Simulation summary

When a neutral Cl-site vacancy in a sheet of Cl₂Co (36-atom simulation cell) is calculated with PW91, the work function φ is 5.66 eV.
When a (010)-oriented surface of Ge₂MoSi₄W₂ in Imm2 (14.7 Å thick film) is calculated with DFT-r2SCAN, the work function φ is 4.95 eV.
We ran PBE+SOC on a (11-20)-oriented surface of WC-type NNb (4.4 Å thick film) and found that its work function φ is 3.44 eV. As measured, NNb (phase not stated) has a work function of 3.92 eV.
We ran DFT-PBE on a neutral Sb-site vacancy (6-fold site) in a sheet of SSb₂Te₂ (35-atom simulation cell) (remark: doubtful) and found that its work function φ is 5.62 eV.
When the (10-10) surface of TiS in P63/mmc (11.0 Å film) is calculated with DFT-r2SCAN, the work function φ is 3.97 eV.
When a (100)-oriented surface of GeNiPtSi in Pmn2₁ (7.1 Å thick film) is calculated with DFT-PBE, the work function φ is 4.73 eV.
When a (010)-oriented surface of monoclinic Cu₂S₃Sn (5.7 Å thick film) is calculated with DFT (LDA) (remark: doubtful), the work function φ is 5.07 eV.
We ran DFT-PBE on the (001) surface of Sr2AgO4 in I4/mmm (18.7 Å film) and found that its work function φ is 4.10 eV.
We ran DFT-PBEsol on a (100)-oriented surface of CoMnPrSi₂ in I-4m2 (4.0 Å thick film) and found that its work function φ is 3.95 eV.
We ran DFT-PBEsol on the (100) surface of MnP-type NiSi in Pnma (7.6 Å film) and found that its work function φ is 4.86 eV. In experiments on NiSi (Pnma), the work function is 4.84 eV (approximate value).
We ran DFT-PBEsol on the (100) surface of HfCoNiSi2 in I-4m2 (5.5 Å film) and found that its work function φ is 4.67 eV.
We ran DFT-r2SCAN on a (110)-oriented surface of C₂HfNb in P4/mmm (6.8 Å thick film) and found that its work function φ is 3.33 eV.
When a (311) film of AuGe₂ (~8 Å thick, outermost Ge replaced by In) is calculated with DFT-PBE, the work function φ is 4.07 eV.
When a sheet of 1T-CrTe2 in P-3m1 (1 layer) is calculated with RPBE, the work function φ is 5.04 eV.
We ran revPBE on a (001)-oriented surface of B20 OsSi (9.5 Å thick film) and found that its work function φ is 4.68 eV.
We ran PW91 on the (10-10) surface of delafossite PdCoO2 in R-3m (5.0 Å film) and found that its work function φ is 5.69 eV. Measurements on PdCoO2 (R-3m) find a work function of 7.8 eV (single crystal, (0001) face, scanning tunnelling microscopy).
When a (10-10)-oriented surface of NiAs-type CrTe in P6₃/mmc (10.5 Å thick film) is calculated with DFT-PBE, the work function φ is 4.49 eV.
When a (100)-oriented surface of Ag₂Mo₃ in C2/m (13.6 Å thick film) is calculated with DFT-PBEsol, the work function φ is 4.10 eV.
When a (001)-oriented surface of CoGeIrSi in P2₁ (4.8 Å thick film) is calculated with DFT-PBE, the work function φ is 4.65 eV.
We ran DFT-r2SCAN on a (110)-oriented surface of CNZr₂ in P4/mmm (6.9 Å thick film) and found that its work function φ is 2.77 eV.
We ran DFT-r2SCAN on the (10-10) surface of LiSbTe2 in P-3m1 (3.7 Å film) and found that its work function φ is 5.15 eV.
When a (100)-oriented surface of IrRu in C2/m (17.5 Å thick film) is calculated with revPBE, the work function φ is 5.23 eV.
When a (10-10)-oriented surface of CNTi₂ in R-3m (5.2 Å thick film) is calculated with DFT-PBE, the work function φ is 3.85 eV.
We ran DFT-PBEsol on a (110) film of Si₄TaTi (~8 Å thick, indexed on the ordered crystal's axes, outermost Si replaced by Al) and found that its work function φ is 4.34 eV.